1. Al₃InAs₂N₂ [C2]: PET-OMAD-S+D3(BJ) (machine-learned potential) K_0 115 GPa
2. Hf4S7Se [P3m1]: PET-MAD-S 1.6+D3(BJ) (machine-learned potential) K_0 36 GPa
3. Al₃GaSb₂As₂ [R3m]: PBEsol K_0 59 GPa
4. PdRu₄ [P3̄m1]: PET-OMat-S (machine-learned potential) K_0 259 GPa
5. MoZrTi₂S₈ [C2/m]: GFN1-xTB (tight binding) K_0 27 GPa
6. Sc2TaNbO8 [P2]: PBEsol K_0 179 GPa
7. Al₂GaInP₄ [P4̄m2]: PBE K_0 75 GPa
8. Ta3VC4 [Pmmm]: PET-OMAD-S (machine-learned potential) K_0 301 GPa
9. Al₂In₄N₃P₃ [Cm]: PET-OMat-S (machine-learned potential) K_0 85 GPa
10. Al₃P₂As [I4̄m2]: PBE+D4 K_0 83 GPa
11. Ti₂Li₃SbO₆ [C2/m]: MACE-MPA-0 (machine-learned potential) (remark: doubtful: it relaxed to a cell whose proportions differ from the given one's by over 8%) K_0 117 GPa
12. CdZnYEr [F4̄3m]: PET-OMat-S (machine-learned potential) K_0 56 GPa
13. GeO₂ [R32]: rigid-ion Morse (force field) K_0 51 GPa; vs experimental value: GeO2 (rutile, P42/mnm): bulk modulus 258 GPa (K' assumed 7)
14. Ba2SiN2Cl2 [C2/m]: r²SCAN+rVV10 K_0 37 GPa
15. Sn₈Cu₅Au₃ [Pm]: PET-OMat-S (machine-learned potential) K_0 73 GPa
16. Cu4SbAs [P4mm]: PET-MAD-S 1.6 (machine-learned potential) K_0 105 GPa
17. zinc blende SiGe: PW91 K_0 74 GPa
18. MoAs [I4₁md]: MACE-MPA-0 (machine-learned potential) K_0 170 GPa
19. Bi4SbO4I [C2/m]: MACE-MPA-0 (machine-learned potential) K_0 50 GPa
20. NiMnFe [Fmm2]: MEAM (force field) K_0 161 GPa
21. Al₂Ba [Fd3̄m]: PBE K_0 42 GPa
22. Cs₃P [Fm3̄m], pressurized to 2 GPa: LDA K_0 30 GPa
23. Zn₃Au [Pm3̄m]: PET-OMAD-S (machine-learned potential) K_0 121 GPa
24. TiSnPb₂O₆ [Fm3̄m]: LDA+U K_0 189 GPa
25. In₃BP₂As₂ [R3m]: PBE K_0 61 GPa
26. Ge [I4/mmm]: LDA K_0 67 GPa; vs experimental value: Ge (Fd-3m): bulk modulus 77.2 GPa
27. PdPtCoFe₉ [Pm]: EAM (force field) K_0 197 GPa
28. Ni3Cd2Ga [P4/mmm]: MACE-MPA-0 (machine-learned potential) K_0 114 GPa
29. TiGeO₄ [Cmmm]: rigid-ion Morse (force field) K_0 253 GPa
30. NiAl [P4/mmm], keeping the AlCu lattice: SevenNet-l3i5 (machine-learned potential) (remark: doubtful: it relaxed to a cell whose proportions differ from the given one's by over 8%) K_0 103 GPa; vs experimental value: unstrained NiAl (Pm-3m): bulk modulus 158 GPa
31. Cu [Fm3̄m]: PBE K_0 142 GPa; vs experimental value: bulk modulus 142 GPa (fcc)
32. marcasite RuP₂: PET-MAD-S 1.6 (machine-learned potential) K_0 135 GPa